{"formula": "Y3C", "sg": "R-3m", "xc": "r²SCAN", "lattice constant a [Å]": 3.598, "lattice constant c [Å]": 27.57, "density [g/cm³]": 4.492, "mean distance to the nearest neighbour [Å]": 2.758, "shortest distance between two atoms [Å]": 2.477}
{"formula": "Ti₄TaV₃C₄", "sg": "R3m", "case": "zirconium at the titanium position (Zr_Ti) (site 2 of 2), 1 in 8", "xc": "AM05", "remark": "doubtful: it includes the strain energy of another functional's geometry", "substitution energy [eV]": 0.32}
{"formula": "(11-20) Y₂NiZnO₆ surface", "sg": "R-3", "case": "8.1 Å film", "xc": "HSE06", "electron affinity [eV]": 5.37}
{"formula": "PbS₂", "sg": "Pa-3", "case": "indium at the lead position (In_Pb), 1 in 16", "xc": "PET-OMAD-S (machine-learned potential)", "substitution energy [eV]": -0.18}
{"formula": "WPt₈", "sg": "I4/mmm", "xc": "GGA-PBEsol", "density of states within about 0.2 eV of the Fermi level [states/eV per atom]": 0.898, "shear modulus (Hill average) [GPa]": 97.73, "Young's modulus (Hill average) [GPa]": 264.0, "elastic constant C11 [GPa]": 420.8, "elastic constant C12 [GPa]": 210.4, "elastic constant C13 [GPa]": 249.4}
{"formula": "MgSiO₃ ilmenite", "case": "tellurium at the silicon position (Te_Si), 1 in 8", "observed": "undoped MgSiO3 (enstatite, Pbca): band gap 8.8 eV (300 K, normal-incidence specular reflectance)", "xc": "HISS", "calculated widest gap near the Fermi level [eV]": 5.232, "calculated gap between filled and empty levels [eV]": 5.232}
{"formula": "TiSiO₄", "sg": "P2₁/c", "xc": "r²SCAN", "volume [Å³/atom]": 9.0}
{"formula": "(010) In₂Al₃PAs₄ surface", "sg": "Cm", "case": "4.1 Å film", "xc": "HSE12", "calculated smallest direct gap [eV]": 2.837}
{"formula": "HfTi₂VSe₈", "sg": "P2/m", "case": "sheet, 1 layer", "xc": "r2SCAN+D3(BJ)", "work function [eV]": 5.73}
{"formula": "Rh₅Al", "sg": "P4/mmm", "xc": "r²SCAN", "lattice constant a [Å]": 2.746, "lattice constant c [Å]": 10.83, "density [g/cm³]": 11.01, "mean distance to the nearest neighbour [Å]": 2.613, "shortest distance between two atoms [Å]": 2.550}
{"formula": "(100) SnS surface", "sg": "I4/m", "case": "16.6 Å film", "observed": "bulk SnS (orthorhombic (GeS-type, Pnma)): band gap 1.16 eV (single crystal, 20 K, x-polarised optical absorption)", "xc": "HISS", "calculated band gap [eV]": 1.97}
{"formula": "AuBS₂", "sg": "P2₁", "xc": "LDA", "remark": "doubtful", "electron effective mass [m_e]": 0.60}